Calculations on the (11-20) facet of trigonal Cd4As2S in P3m1, no. 156 (11.1-Å-thick slab) with GGA-PBE yield an electron affinity of 4.26 eV.
With HSE, we obtain for the (110) facet of thortveitite-type Mg2As2O7 (10.3-Å-thick slab) an electron affinity of 4.00 eV.
With r²SCAN, we obtain for the (11-20) facet of trigonal CaBe2As2 in P-3m1, no. 164 (7.7-Å-thick slab) an electron affinity of 2.55 eV.
Calculations on a sheet of Sn2SSe3 in Pm (2 layers) with HSE (remark: doubtful) yield an electron affinity of 5.26 eV.
With r²SCAN+rVV10, we obtain for a sheet of 3R-MoS2 in R3m (4 layers) (remark: doubtful) an electron affinity of 4.28 eV. In the lab, MoS2 (P63/mmc) shows an electron affinity of 4 eV.
With LDA, we obtain for the (11-20) surface of CuGaS2 in P3m1 (5.6 Å film) an electron affinity of 4.68 eV.
Calculations on the (0001) facet of trigonal CO2 in P3_221, no. 154 (4.6-Å-thick slab) with HSE06@PBE yield an electron affinity of 2.99 eV.
Calculations on a 2D slab of rhombohedral Hf3Se5Te in R3, no. 146 (2 layers thick) with HSE06@PBE (remark: doubtful) yield an electron affinity of 4.61 eV.
Calculations on the (11-20) surface of akimotoite (MgSiO3) in R-3 (4.7 Å film) with GGA-PBEsol yield an electron affinity of 2.75 eV.
Calculations on the (11-20) facet of trigonal ordered Hg0.5Zn0.5S in P3m1, no. 156 (7.9-Å-thick slab) with GGA-PBEsol yield an electron affinity of 4.38 eV.
Calculations on a 2D slab of trigonal SiH in P-3m1, no. 164 (5 layers thick) with r²SCAN yield an electron affinity of 3.00 eV.
Calculations on the (0001) facet of rhombohedral Bi in R-3m, no. 166 (3.9-Å-thick slab) with GGA-PBEsol yield an electron affinity of 4.22 eV.
Calculations on the (110) surface of chalcopyrite AgGaS2 in I-42d (8.0 Å film) with HSE06@PBE yield an electron affinity of 3.91 eV.
With GGA-PBE, we obtain for a (111) film of Li2Te (about 11 Å thick, with Cu for the outermost Li) an electron affinity of 4.06 eV.
Calculations on a 2D slab of rhombohedral Sb2Te3 in R-3m, no. 166 (2 layers thick) with LAK yield an electron affinity of 4.06 eV.
Calculations on the (100) facet of monoclinic AlTaO4 in C2/m, no. 12 (11.6-Å-thick slab) with GGA-PBEsol yield an electron affinity of 3.76 eV.
Calculations on the (10-10) facet of cinnabar HgTe (10.9-Å-thick slab) with HSE06@PBE yield an electron affinity of 4.04 eV. Experimentally, HgTe (F-43m) has an electron affinity of 5.5 eV.
Calculations on the (11-20) facet of rhombohedral In2Ga2P3As in R3m, no. 160 (6.1-Å-thick slab) with PBE+D3 yield an electron affinity of 4.69 eV.
With r²SCAN, we obtain for a 2D slab of hexagonal WS2 in P6_3/mmc, no. 194 (2 layers thick) an electron affinity of 3.96 eV. When WS2 (R3m) is measured, the electron affinity is 3.62 eV (film, 1 layer, inverse photoemission with UPS).
With GGA-PBEsol, we obtain for the (11-20) surface of InAlAsSb in R3m (8.6 Å film) an electron affinity of 4.08 eV.
Calculations on a 2D slab of orthorhombic ordered W0.5Mo0.5Te2 in Pmmn, no. 59 (2 layers thick) with HSE06@PBE yield an electron affinity of 3.40 eV.
With GGA-PBE, we obtain for the (100) facet of monoclinic Y2Sc3N5 in C2/m, no. 12 (14.3-Å-thick slab) an electron affinity of 3.02 eV.
With LDA, we obtain for the (11-20) facet of rhombohedral GaAl4P4As in R3m, no. 160 (5.8-Å-thick slab) an electron affinity of 5.28 eV.
Calculations on the (110) facet of chalcopyrite CuGaSe2 in I-42d, no. 122 (3.9-Å-thick slab) with GGA-PBEsol yield an electron affinity of 3.69 eV. As measured, CuGaSe2 (I-42d) has an electron affinity of 4 eV.